Calculated properties

PET-MAD-S 1.6 (machine-learned potential) predicts that Ti2VB2 [P4/mbm] (remark: without LO-TO splitting) has a top zone-centre optical mode of 688 cm⁻¹.
PBEsol gives Cs₄BeAs₂ [R3̄m, no. 166] (remark: without LO-TO splitting) a top zone-centre optical mode of 768 cm⁻¹.
r2SCAN predicts that InGaAl2Sb4 [Pmm2] (remark: without LO-TO splitting) has a top zone-centre optical mode of 319 cm⁻¹.
Experimentally, AlN (F-43m) has a highest zone-centre phonon of 646 cm⁻¹ (film, infrared spectroscopic ellipsometry). PET-OMAD-S (machine-learned potential) gives AlN [F4̄3m, no. 216] (remark: without LO-TO splitting) a top zone-centre optical mode of 646 cm⁻¹.
PET-MAD-S 1.6 (machine-learned potential) gives La₆Cu₂SiGeSe₁₄ [P3, no. 143] (remark: without LO-TO splitting) a top zone-centre optical mode of 432 cm⁻¹.
rVV10 predicts that InAlO₃ [C2/m, no. 12] (remark: without LO-TO splitting) has a top zone-centre optical mode of 741 cm⁻¹.
In experiments on unstrained In0.8Ga0.2As (alloy, F-43m), the highest zone-centre phonon is 250 cm⁻¹ (far-infrared reflectivity). PBEsol gives ordered In₀.₈Ga₀.₂As [I4̄, no. 82] (with the lattice vectors of In₄GaP₅) (remark: without LO-TO splitting) a top zone-centre optical mode of 287 cm⁻¹.
r2SCAN+D3(BJ) predicts that K₂SrSnS₄ [I4̄2m, no. 121] (remark: without LO-TO splitting) has a top zone-centre optical mode of 334 cm⁻¹.
PBEsol gives In6PAs2Sb3 [P3m1] (remark: without LO-TO splitting) a top zone-centre optical mode of 297 cm⁻¹.
PBEsol gives LaYV₂O₈ [I4̄m2, no. 119] (remark: without LO-TO splitting) a top zone-centre optical mode of 893 cm⁻¹.
As measured, unstrained InSe (P-6m2) has a highest zone-centre phonon of 226 cm⁻¹ (Raman scattering). vdW-DF3-opt2 gives ε-InSe [P6̄m2, no. 187] (+1.5% axial strain in the [112̄0] direction) (remark: without LO-TO splitting) a top zone-centre optical mode of 217 cm⁻¹.
EAM (force field) gives L12 TiPt3 [Pm-3m] (+2% uniaxial strain along [111]) (remark: without LO-TO splitting) a top zone-centre optical mode of 244 cm⁻¹.